Simulation summary

| compound | space group | theory | E_form [eV/atom] | experimental value |
|---|---|---|---|---|
| rhombohedral CsBrO₃ (cesium bromate) | R3m | DFT-r2SCAN | -0.7 | formation enthalpy -376 kJ/mol (298.15 K, National Bureau of Standards evaluation of thermochemical measurements) |
| sulvanite-type copper tantalum selenide | - | DFT-HSE06 | -0.7 | - |
| Na2CaCrRe2B6P12 | Cm | DFT-HSE06 | -0.4 | - |
| rhombohedral SmFeO₃ (samarium orthoferrite) | R3c | r²SCAN+U | -2.8 | SmFeO3 (Pnma): formation enthalpy -1355 kJ/mol, or -2.809 eV/atom (298.15 K, solid-state electrochemical cells and DSC) |